Calculated properties

PET-MAD-S 1.6 (machine-learned potential) predicts that Al2PSb (P3m1, #156) has a volume of 25 A^3/atom.
HSE06 predicts that n = 2 Ruddlesden–Popper Sr3Ti2O7 (-0.75% biaxial strain parallel to (100)) has a volume of 13 A^3/atom. When unstrained Sr3Ti2O7 (I4/mmm) is measured, the volume is 12.92 Å³/atom (diffraction).
PBEsol gives CoNi2In3 (P-3m1) a volume of 15 A^3/atom.
PET-OMAD-S (machine-learned potential) predicts that L12 Pt3Sn (-2% uniaxial strain parallel to [111]) has a volume of 16 A^3/atom. In the lab, unstrained Pt3Sn (Pm-3m) shows a volume of 16.00 Å³/atom (diffraction).
PBEsol+D3(BJ) gives SnZn7S7Se (P3m1) a volume of 20 A^3/atom.
r2SCAN gives Cr3Mo3Si2 (R-3, #148) (-1% uniaxial strain parallel to [1-100]) a volume of 13 A^3/atom.
PBEsol gives Cu2SiS2Se (Imm2, #44) a volume of 18 A^3/atom.
MACE-MPA-0 (machine-learned potential) gives LuNi4Ga2Al (R-3m, #166) (+0.5% biaxial strain parallel to (10-10)) a volume of 14 A^3/atom.
r2SCAN gives K2PbCl4 (C2/m, #12) (-1.6% biaxial strain parallel to (001)) a volume of 31 A^3/atom.
HSE06 gives BP (P42/mnm, #136) a volume of 12 A^3/atom. Measurements on BP (F-43m) find a volume of 11.77 Å³/atom (diffraction).
r2SCAN gives AgAlSiSe4 (I-4, #82) a volume of 25 A^3/atom.
PBEsol predicts that MoCrPt6 (P4/mmm, #123) has a volume of 15 A^3/atom.